Sb4Te3Se3 [P21/m] | r2SCAN+rVV10 | enthalpy of formation: -0.18 eV/atom
AlGa$_2$Fe$_6$ [C2/m] | DFT (r2SCAN) | theoretical VBM–CBM gap: 0.00 eV
NbSc$_3$P$_2$ (021) surface [Pmc2$_1$] | DFT (r2SCAN) | specific surface energy: 1.51 J/m²
Zn5Se4S [R3m], (11-20) surface | r2SCAN+rVV10 | ionization potential: 6.01 eV
AlNi$_6$Ge [P4/mmm] | DFT (r2SCAN) | average volume per atom: 11.0 Å³/atom
cubic perovskite lanthanum gallium oxide | G₀W₀@r2SCAN, with spin-orbit coupling where it matters, at 300 K | hole DOS effective mass (G0W0): 2.48 m_0
Cd$_3$Te$_2$S [Cc] | DFT (r2SCAN) | total magnetic moment per atom: 0.00 μ_B/atom
HgCdTeSe [R3m] | HSE06 with spin-orbit coupling | theoretical VBM–CBM gap: 0.10 eV
hollandite Ru$_4$KO$_8$ | DFT (r2SCAN) | total magnetic moment per atom: 0.00 μ_B/atom
WVO$_4$ [C2/m] | r2SCAN+U | enthalpy of formation: -2.26 eV/atom
MnCoAl2 [I4/mmm] | DFT (r2SCAN) (remark: the magnetic order is undecided) | max. atomic moment: 3.12 μB | J$_s$: 0.00 T | magnitude of the spin polarization at the Fermi level: 0.00 % | energy gain of the FM state over the most stable alternative spin configuration: -46 meV per magnetic atom
SnKAs [P6$_3$mc] | QSGW with the vertex | E$_g$ (QSGW with vertex corrections): 1.15 eV | lowest direct QP bandgap (QSGW incl. vertex correction): 1.18 eV; vs experiment: optical gap 0.65 eV (from a Tauc plot for an indirect gap, at an unstated temperature, by diffuse reflectance)
Rb$_2$WO$_4$ (dirubidium tungstate) [C2/m], (201) surface | r2SCAN+rVV10 | specific surface energy: 0.39 J/m²
PtNiSm$_2$O$_6$ [P2$_1$/c] | Boltzmann equation in r2SCAN+U | κ$_C$/(κ$_P$ + κ$_C$) at room temperature (r2SCAN+U phonon BTE): 5.49 % | average frequency-normalised phonon broadening at room temperature from r2SCAN+U Boltzmann transport calculations: 2.06 %
AlFeNb$_6$ (221) surface [Pm$\bar{3}$] | DFT (r2SCAN) | vacuum work function: 3.73 eV
Pb$_4$NaS$_5$ (105) surface [Immm] | r2SCAN+rVV10 | vacuum work function: 4.89 eV